DFT results

We ran GGA-PBEsol on a sheet of FeNiO4 and found that its computed energy band gap is 0.00 eV. We ran GLLB-SC on PI₃ (space group R-3, No. 148) (uniaxial strain ∥ [1-100]: -1.5%) and found that its computed energy band gap is 3.05 eV. When TiO2 (phase not stated) is measured, the band gap is 3.1 eV (approximate). When TiO₂ (space group P6₂22, No. 180) is calculated with HSE, the computed energy band gap is 5.07 eV. In experiments on Al0.5In0.5P (alloy, F-43m), the smallest direct gap is 2.69 eV (film, 5 K). We ran HSE on InAlP2 (space group P3m1) (P3m1 order with 33% unlike pairs) and found that its computed energy band gap is 1.96 eV. When KMnP (space group P4/nmm, No. 129) is calculated with GGA-PBEsol, the computed energy band gap is 0.00 eV. Experimentally, unstrained NaRhO2 (R-3m) has a band gap of 1.8 eV (298 K, UV-vis diffuse reflectance). We ran HSE on O3-NaRhO₂ (space group R-3m, No. 166) ((0001) plane strained biaxially by +1.5%) and found that its computed energy band gap is 3.12 eV. When Cs₂Ag₂TiSe₄ (space group P4₂/mcm, No. 132) is calculated with HSE, the computed energy band gap is 2.03 eV. When KScTi₂O₆ (space group Pmm2, No. 25) is calculated with r²SCAN, the computed energy band gap is 3.41 eV. In experiments on unstrained BaTiO3 (tetragonal, P4mm), the band gap is 3.3 eV. When tetragonal BaTiO₃ (space group P4mm, No. 99) ((001) plane strained biaxially by -1%) is calculated with GW (G0W0@LDA), the computed energy band gap is 3.46 eV. When Ge₃Si (space group P-4m2, No. 115) ([100], [001] shear strain component = +4.5%) is calculated with GFN1-xTB (tight binding) (remark: doubtful: so small a gap may close between the k-points), the computed energy band gap is 0.03 eV. When a sheet of PbI2 (+2% biaxial strain in its plane) is calculated with PBE0@PBE, the computed energy band gap is 3.87 eV. We ran HSE06@PBE on W3MoS2Se6 (space group P3m1) (+0.8% biaxial strain in the (0001) plane) and found that its computed energy band gap is 0.94 eV. When CdZnAl₄O₈ (space group F-43m, No. 216) (uniaxial strain ∥ [110]: +4.5%) is calculated with DFT-LDA, the computed energy band gap is 2.84 eV. When Cu₂InAlO₄ (space group P-3m1, No. 164) ((0001) plane strained biaxially by +1.6%) is calculated with r²SCAN, the computed energy band gap is 1.04 eV. When RuNiAl₄ (space group R-3m, No. 166) is calculated with r²SCAN, the computed energy band gap is 0.00 eV. When Cu₃In₅ (space group Pm, No. 6) (-1.5% (001) biaxial strain, out-of-plane dimension fixed) is calculated with GGA-PBEsol, the computed energy band gap is 0.00 eV. We ran rSCAN on RhSn (space group P2₁3, No. 198) and found that its computed energy band gap is 0.00 eV. We ran PBE0 on TiSiC₂ (space group Ima2, No. 46) and found that its computed energy band gap is 2.94 eV. We ran PBE+D3(BJ) on Mg₃H₄O₅ (space group P-3m1, No. 164) (uniaxial strain ∥ [1-100]: +1.6%) and found that its computed energy band gap is 4.01 eV. When Li2HfMoO6 (space group R3) is calculated with GGA-PBE, the computed energy band gap is 2.48 eV. When Mn₂NH (space group R-3m, No. 166) is calculated with HSEsol, the computed energy band gap is 0.00 eV. Experimentally, SnSSe (alloy, P-3m1) has a band gap of 1.59 eV (nanostructure, diffuse reflectance). We ran r2SCAN+rVV10 on SnSSe (space group P3m1) and found that its computed energy band gap is 0.64 eV. When ScGaN₂ (space group P3m1, No. 156) (using the ScAlN₂ cell parameters) is calculated with GW (G0W0@PBE), the computed energy band gap is 3.04 eV. We ran DFT-LDA on GaAl2Sb3 (space group P3m1) and found that its computed energy band gap is 0.29 eV.